First-principles data

CaPd2As2, thin film exposing the (100) face, approximately 9 Å thick, indexed in the ordered unit cell, with Ge on the outermost As sites
functional: GGA-PBE
calculated electronic band gap: 0.00 eV

As2Te3 (space group C2/m), sheet, 1 layer
functional: HSE06
calculated electronic band gap: 1.01 eV
expt.: bulk As2Te3 (monoclinic, C2/m): band gap 1.0 eV (0 K)

FeW3 (space group Fm-3m)
functional: GGA-PBEsol
calculated electronic band gap: 0.00 eV

m-ZrO2 (001), 10.6-Å-thick slab
functional: HSE06
remark: doubtful: the cells may differ in a second way, such as a distortion that only some of them made, so their differences needn't come from the stated change
calculated electronic band gap: 5.47 eV
expt.: bulk ZrO2 (P21/c): band gap 5.5 eV